DFT results

Crystal; Symmetry; System; Theory; Remark; Result; measured
Hg5TeSe4; I-4m2; -; r²SCAN; -; bulk modulus B 46 GPa; -
ScHf3N4; Cmmm, No. 65; -; r²SCAN; -; "mass density 11.48 g/cm^3; E_hull (compound itself excluded from the hull) 8 meV/atom; E_coh per atom 7.29 eV per atom; total DOS at the Fermi energy 0.27 per eV per atom"; -
AgZn2InS4; I-42m, No. 121; -; HSE; -; "calculated smallest valence-to-conduction band separation at the same k-point 2.18 eV; calculated Eg (with SOC) 2.17 eV"; Ag0.5In0.5ZnS2 (alloy): optical gap 1.95 eV (solid solution of ZnS and AgInS2)
Mg2SnSe4; Pnma; -; r²SCAN; -; formation energy -1.02 eV per atom; -
Mg4HfN4; P-1; neutral N vacancy, N-rich; r²SCAN; -; formation energy 3.22 eV; -
MgIrO4; P2_1/c, No. 14; -; GGA-PBEsol; -; "largest atomic magnetic moment 0.29 μB; saturation magnetization 0.00 T; Fermi-level spin polarization magnitude 0.00 %; energetic preference for ferromagnetism over the lowest-lying alternative ordering -9 meV per magnetic atom"; -
Sc3Ti2N4; C2/m, No. 12; -; r²SCAN; -; mean atomic volume 11.9 Å^3/atom; -
HgThN; P4/nmm, No. 129; -; r²SCAN; -; net spin moment 0.00 μB/atom; -
Ti5NbC3; C2/m; (001) surface; r²SCAN; -; surface energy γ 1.97 J/m^2; -
Nb3Ir5; Cmmm; -; r²SCAN; -; "mass density 16.68 g/cm^3; E_hull (compound itself excluded from the hull) 58 meV/atom; E_coh per atom 7.44 eV per atom; total DOS at the Fermi energy 0.62 per eV per atom"; -
HfTi2N2; Immm, No. 71; -; r²SCAN+rVV10; -; mean atomic volume 12.2 Å^3/atom; -
Li2MgSiSe4(010) slab; Pmn2_1, No. 31; -; r²SCAN; -; ionization potential 5.88 eV; -
BaRhSb2; Cmcm, No. 63; -; r²SCAN+rVV10; -; net spin moment 0.00 μB/atom; -
PrMg6Si2; P4/mmm; (001) surface, sites: 1; RPA, on RPBE's structures; -; N adsorption energy (RPA) -1.55 eV; -
rutile TiO2; P42/mnm; -; derived from HSE06, and from the study of self-trapping (r²SCAN, with the carrier's self-interaction removed), with any spin-orbit correction; -; calculated energy gap, corrected for any spin-orbit coupling, minus the depth of the self-trapped electron state below the CBM 2.73 eV; -
Ca6Ge2O; P2_1/c, No. 14; -; G0W0 with spin-orbit coupling; -; calculated Eg 1.06 eV; -
TaCd8Zn7Si16P32; I-4, No. 82; -; r²SCANh; -; mean atomic volume 20.1 Å^3/atom; -
Ca2Au6Sb; P-3; -; r²SCAN; -; mean atomic volume 21.6 Å^3/atom; -
Ni2SiO4; Fd-3m; -; HSE; -; net spin moment 0.00 μB/atom; -
Ca2Ge3O8; C2/m, No. 12; -; GGA-PBEsol; -; mean atomic volume 11.7 Å^3/atom; -
Zr6RuBi2; P-62m, No. 189; -; r²SCAN; -; "E_surf for the lowest-energy termination of the most easily formed face 0.96 J/m^2; work function ϕ of the energetically favoured termination of the easiest-to-form crystal face 3.94 eV"; -
triclinic CuWO4; -; -; r²SCAN+U+rVV10; -; mean atomic volume 10.9 Å^3/atom; volume 11.10 Å³/atom (diffraction)
LaYO3(110) slab; Ibca, No. 73; -; r²SCAN; -; surface energy γ 1.05 J/m^2; -
RbCO2F; P2_1/m, No. 11; -; HSE; -; calculated smallest valence-to-conduction band separation at the same k-point 7.08 eV; -
D022 TaGa3; -; -; r²SCAN; -; "mass density 10.41 g/cm^3; E_hull (compound itself excluded from the hull) 5 meV/atom; E_coh per atom 4.32 eV per atom; total DOS at the Fermi energy 0.16 per eV per atom"; -
Pb7Sn8NbTe16; Cm, No. 8; -; r²SCAN+rVV10; the magnetic order is undecided; "largest atomic magnetic moment 2.04 μB; saturation magnetization 0.03 T; Fermi-level spin polarization magnitude 42 %; energetic preference for ferromagnetism over the lowest-lying alternative ordering 2 meV per magnetic atom"; -
Pd2Te; Pnma; (110) surface, slab: large; RPBE; -; DFT (RPBE) adsorption energy for O* 2.02 eV; -
CaW2O6; Imma, No. 74; spin-restricted; HSE; -; formation energy -2.30 eV per atom; -
Ti3O3N2; Cmcm, No. 63; -; r²SCAN; -; net spin moment 0.00 μB/atom; -
Ba2Ge2Se5; Pnma, No. 62; -; r²SCANh; -; calculated Eg 2.22 eV; -
Pm2InTe; Cmcm, No. 63; -; r²SCAN+rVV10; -; mean atomic volume 30.4 Å^3/atom; -
Cu3Ag(001) slab; P4/nmm, No. 129; -; r²SCAN+rVV10; -; surface energy γ 1.28 J/m^2; -